DFT (r2SCAN) gives La4O8S2 (C2) an energy above competing phases of 53 meV/atom.
DFT (PBE) predicts that B4O12Si3 (P1) has a net magnetic moment of 0.0 μB per atom.
PBEsol+DMFT at 600 K, paramagnetic gives MnGa2Se4 (I-4) a largest instantaneous local moment along one axis by DMFT of 4.81 μB, a paramagnet's largest lasting local moment along one axis by DMFT of 4.8 μB and a gap of the paramagnet by DMFT of 2.0 eV. In the lab, it shows a band gap of 2.5 eV (single crystal, 298 K, optical absorption edge).
DFT (r2SCAN) predicts that AuIK2O (Pmma) has a volume of 27 Å³ per atom.